AM05 run on Y2Pt4In3 (P-3m1, trigonal) finished: calculated band gap = 0.0 eV
r2SCAN meta-GGA run on anti-Ruddlesden–Popper Ca4As2O (I4/mmm) finished: volume = 23 Å³/atom
PET-OMAD-S (machine-learned potential) run on NbRh3 (P63/mmc, hexagonal) finished: bulk modulus = 275 GPa
DFT (PBEsol) run on Ba2LaRuO6 (R-3, rhombohedral), ε = +3% along [0001], all other strain components zero finished: largest spin moment on one atom = 1.514 μB, uniaxial stress, positive in tension = 4.511 GPa [expt.: unstrained Ba2LaRuO6 (P-1): ordered moment = 1.96 μB (powder, for Ru, neutron diffraction)]
rVV10 run on C4H12F4O2Te2Ge2 (P-1, triclinic), under 4.5 GPa finished: volume = 10 Å³/atom
DFT (PBEsol) run on Ga3B2As4Sb (Cm, monoclinic) finished: volume = 20 Å³/atom
MACE-MPA-0+D3(BJ) (machine-learned potential) run on Bi4Sb2Se3 (P-3m1, trigonal) finished: shear modulus (Hill average) = 15.88 GPa, Young's modulus (Hill average) = 42.13 GPa, elastic constant C11 = 72.72 GPa, elastic constant C12 = 33.72 GPa, elastic constant C13 = 31.90 GPa, elastic constant C33 = 41.59 GPa
DD-RSH-CAM run on alpha-CO (P213), -2.4% uniaxial strain along [001] finished: onset of strong absorption (10 per μm) = 12.96 eV, reflectance at 589 nm = 1.548 %, refractive index at 589 nm = 1.284, extinction coefficient at 589 nm = 0.000, refractive index at 193 nm = 1.316, extinction coefficient at 193 nm = 0.000 [expt.: CO (P213): refractive index = 1.3 (film, at 632.8 nm, 20 K, laser interferometry)]